Simulation summary

trigonal InGaSSe (space group P-3m1), ε_biax = +1.2% in the (0001) plane by PBE+D3(BJ) (remark: without LO-TO splitting) → highest phonon wavenumber at q = 0 (without LO–TO splitting) 297 1/cm
tetragonal Ag4BN2Cl (space group P4/mmm) by PET-OMAD-S (machine-learned potential) (remark: without LO-TO splitting) → highest phonon wavenumber at q = 0 (without LO–TO splitting) 1522 1/cm
trigonal magnesium zinc oxide (MgZn2O3) (space group P3m1) by rigid-ion Morse (force field) (remark: without LO-TO splitting) → highest phonon wavenumber at q = 0 (without LO–TO splitting) 684 1/cm
hcp platinum by EAM (force field) (remark: without LO-TO splitting) → highest phonon wavenumber at q = 0 (without LO–TO splitting) 151 1/cm
hexagonal close-packed ruthenium, ε_biax = -1.6% in the (10-10) plane by DFT-PBE (remark: without LO-TO splitting) → highest phonon wavenumber at q = 0 (without LO–TO splitting) 281 1/cm
orthorhombic Zr3GeO8 (space group Amm2) by rigid-ion Morse (force field) (remark: without LO-TO splitting) → highest phonon wavenumber at q = 0 (without LO–TO splitting) 900 1/cm
hexagonal Zn-Y-Ag compound ZnY6Ag (space group P-6m2) by SevenNet-l3i5 (machine-learned potential) (remark: without LO-TO splitting) → highest phonon wavenumber at q = 0 (without LO–TO splitting) 150 1/cm
orthorhombic In-Ga compound In3Ga (space group Cmmm), at 2 GPa by DFT (LDA) (remark: without LO-TO splitting) → highest phonon wavenumber at q = 0 (without LO–TO splitting) 138 1/cm
MgZn3S2Se2 (space group P3m1), -2.25% uniaxial strain along [0001] by PBE+D3 (remark: without LO-TO splitting) → highest phonon wavenumber at q = 0 (without LO–TO splitting) 399 1/cm
tetragonal Ta-Nb-Ir compound TaNbIr2 (space group P4/mmm), ε_biax = +1.6% in the (001) plane by DFT-PBEsol (remark: without LO-TO splitting) → highest phonon wavenumber at q = 0 (without LO–TO splitting) 224 1/cm
orthorhombic W-Ir-Pt compound W2IrPt (space group Pmm2) by DFT-PBE (remark: without LO-TO splitting) → highest phonon wavenumber at q = 0 (without LO–TO splitting) 184 1/cm
HfNbSi4 (space group Amm2) by PET-OMat-S (machine-learned potential) (remark: without LO-TO splitting) → highest phonon wavenumber at q = 0 (without LO–TO splitting) 427 1/cm
tetragonal Zr-Ga compound Zr2Ga (space group I4/mcm) by DFT-PBEsol (remark: without LO-TO splitting) → highest phonon wavenumber at q = 0 (without LO–TO splitting) 236 1/cm
CdHg3Te4 (space group P-4m2), +3% shear strain between [100] and [001] by PET-OMat-S (machine-learned potential) (remark: without LO-TO splitting) → highest phonon wavenumber at q = 0 (without LO–TO splitting) 136 1/cm
monoclinic platinum palladium nickel silicide (Pt2PdNiSi4) (space group Pm) by MACE-MPA-0 (machine-learned potential) (remark: without LO-TO splitting) → highest phonon wavenumber at q = 0 (without LO–TO splitting) 390 1/cm
TaNb3As2P2 (space group Cm), -2.4% uniaxial strain along [010] by PET-OMat-S (machine-learned potential) (remark: without LO-TO splitting) → highest phonon wavenumber at q = 0 (without LO–TO splitting) 393 1/cm
PbSnO2 (space group P4mm) by DFT (LDA) (remark: without LO-TO splitting) → highest phonon wavenumber at q = 0 (without LO–TO splitting) 449 1/cm
SC16 gallium arsenide (space group Pa-3), at 2 GPa by DFT-PBEsol (remark: doubtful; without LO-TO splitting) → highest phonon wavenumber at q = 0 (without LO–TO splitting) 260 1/cm; vs expt.: GaAs (F-43m) at ambient pressure: highest zone-centre phonon = 267.5 cm⁻¹ (zone-centre TO phonon)
orthorhombic magnesium zinc zirconium oxide (MgZnZr4O10) (space group Amm2) by DFT-PBE (remark: without LO-TO splitting) → highest phonon wavenumber at q = 0 (without LO–TO splitting) 690 1/cm
tetragonal Pt-Cd-In-Zn compound PtCdInZn (space group P4mm) by MACE-MPA-0 (machine-learned potential) (remark: without LO-TO splitting) → highest phonon wavenumber at q = 0 (without LO–TO splitting) 199 1/cm
tetragonal lithium yttrium indium oxide (Li2YInO4) (space group I-4m2) by DFT-r2SCAN (remark: without LO-TO splitting) → highest phonon wavenumber at q = 0 (without LO–TO splitting) 533 1/cm
monoclinic Al3PAsSb (space group Cm) by DFT-PBEsol (remark: without LO-TO splitting) → highest phonon wavenumber at q = 0 (without LO–TO splitting) 413 1/cm
tetragonal scandium aluminum nitride (Sc3AlN4) (space group P4/mmm) by DFT-PBEsol (remark: without LO-TO splitting) → highest phonon wavenumber at q = 0 (without LO–TO splitting) 739 1/cm
cadmium chloride (CdCl2), sheet, uniaxially strained in-plane by +3%, normal to a shortest lattice vector by SevenNet-0+D3(BJ) (machine-learned potential) (remark: without LO-TO splitting) → highest phonon wavenumber at q = 0 (without LO–TO splitting) 199 1/cm
tetragonal YAgOS (space group I-4m2) by PET-MAD-S 1.6 (machine-learned potential) (remark: without LO-TO splitting) → highest phonon wavenumber at q = 0 (without LO–TO splitting) 399 1/cm
cubic perovskite barium zirconate by PET-OMAD-S (machine-learned potential) (remark: without LO-TO splitting) → highest phonon wavenumber at q = 0 (without LO–TO splitting) 484 1/cm; vs expt.: highest zone-centre phonon = 516 cm⁻¹ (cubic perovskite, single crystal, infrared reflectivity with Kramers-Kronig analysis)
rhombohedral carbon (C) (space group R-3) by DFT-PBE (remark: without LO-TO splitting) → highest phonon wavenumber at q = 0 (without LO–TO splitting) 1250 1/cm; vs expt.: C (diamond, Fd-3m): highest zone-centre phonon = 1332 cm⁻¹ (single crystal, Raman)
zinc-blende SnGe by SevenNet-0 (machine-learned potential) (remark: without LO-TO splitting) → highest phonon wavenumber at q = 0 (without LO–TO splitting) 186 1/cm
rhombohedral Cd2AsI (space group R3m) by PBE+D3(BJ) (remark: without LO-TO splitting) → highest phonon wavenumber at q = 0 (without LO–TO splitting) 207 1/cm
tetragonal magnesium hafnium zirconium oxide (Mg2HfZrO6) (space group P4/mmm) by MACE-MPA-0 (machine-learned potential) (remark: without LO-TO splitting) → highest phonon wavenumber at q = 0 (without LO–TO splitting) 838 1/cm
CdZnCl4 (space group I-4) by PET-MAD-S 1.6 (machine-learned potential) (remark: without LO-TO splitting) → highest phonon wavenumber at q = 0 (without LO–TO splitting) 290 1/cm
wurtzite magnesium telluride (space group P63mc), ε_biax = -0.75% in the (0001) plane by MACE-MPA-0+D3(BJ) (machine-learned potential) (remark: without LO-TO splitting) → highest phonon wavenumber at q = 0 (without LO–TO splitting) 261 1/cm